Computed values

PET-OMat-S (machine-learned potential) gives InCo (Pm-3m, No. 221) a shear modulus (Hill average) of 45.34 GPa, a Young's modulus (Hill average) of 120.9 GPa, an elastic constant C11 of 151.0 GPa, an elastic constant C12 of 106.4 GPa, an elastic constant C44 of 72.58 GPa and a Poisson's ratio (Hill average) of 0.334.
PET-OMAD-S (machine-learned potential) gives Hf3CN2 (P-3m1) a shear modulus (Hill average) of 165.0 GPa, a Young's modulus (Hill average) of 406.2 GPa, an elastic constant C11 of 462.5 GPa, an elastic constant C12 of 134.0 GPa, an elastic constant C13 of 161.8 GPa and an elastic constant C33 of 425.9 GPa.
LDA gives MgBe2As2 (P-3m1, No. 164) a shear modulus (Hill average) of 50.06 GPa, a Young's modulus (Hill average) of 125.5 GPa, an elastic constant C11 of 180.8 GPa, an elastic constant C12 of 45.80 GPa and an elastic constant C13 of 36.15 GPa.
LDA gives Ge4TeSe3 (R3m, No. 160) a shear modulus (Hill average) of 33.06 GPa, a Young's modulus (Hill average) of 81.16 GPa, an elastic constant C11 of 115.0 GPa, an elastic constant C12 of 27.77 GPa, an elastic constant C13 of 31.37 GPa and an elastic constant C33 of 57.64 GPa.
In the lab, ZrSiO4 (phase not stated) shows a Young's modulus of 195 GPa (298 K). In the lab, ZrSiO4 (zircon, I41/amd) shows a shear modulus of 98.5 GPa (293 K, resonant ultrasound spectroscopy). r²SCAN+D3(BJ)-ATM predicts that zirconium silicate (P-42_1m, No. 113) has a shear modulus (Hill average) of 109.6 GPa, a Young's modulus (Hill average) of 285.5 GPa, an elastic constant C11 of 321.4 GPa, an elastic constant C12 of 177.8 GPa and an elastic constant C13 of 163.3 GPa.
PET-OMat-S+D3(BJ) (machine-learned potential) gives Sc2Sb2S3Te3 (Cm, No. 8) a shear modulus (Hill average) of 20.57 GPa and a Young's modulus (Hill average) of 51.31 GPa.
PBEsol gives PbZrO3 (Pm-3m) (on the lattice of PbTiO3) a shear modulus (Hill average) of 115.9 GPa, a Young's modulus (Hill average) of 309.8 GPa, an elastic constant C11 of 609.5 GPa, an elastic constant C12 of 169.9 GPa and an elastic constant C44 of 73.23 GPa.
vdW-DF-cx gives HfSSe (P2/m, No. 10) a shear modulus (Hill average) of 27.54 GPa and a Young's modulus (Hill average) of 67.00 GPa.
GFN1-xTB (tight binding) predicts that Ga8P5As3 (Pm) has a shear modulus (Hill average) of 34.74 GPa and a Young's modulus (Hill average) of 88.34 GPa.
MACE-MPA-0 (machine-learned potential) gives MnFe2Co (R-3m, No. 166) a shear modulus (Hill average) of 47.53 GPa, a Young's modulus (Hill average) of 127.7 GPa, an elastic constant C11 of 256.9 GPa, an elastic constant C12 of 94.16 GPa, an elastic constant C13 of 50.59 GPa and an elastic constant C33 of 317.1 GPa.
Stillinger-Weber (force field) predicts that Cd3HgZn2Se6 (P3m1, No. 156) has a shear modulus (Hill average) of 27.76 GPa, a Young's modulus (Hill average) of 71.75 GPa, an elastic constant C11 of 103.8 GPa, an elastic constant C12 of 41.42 GPa, an elastic constant C13 of 34.39 GPa and an elastic constant C33 of 92.57 GPa.
MACE-MPA-0 (machine-learned potential) predicts that TiZr2Ta5Si4 (Cmm2, No. 35) has a shear modulus (Hill average) of 98.11 GPa, a Young's modulus (Hill average) of 250.1 GPa, a Poisson's ratio (Hill average) of 0.275, a longitudinal speed of sound in a polycrystal of 5.554 km/s, a transverse speed of sound in a polycrystal of 3.096 km/s and an elastic Debye temperature of 400.2 K.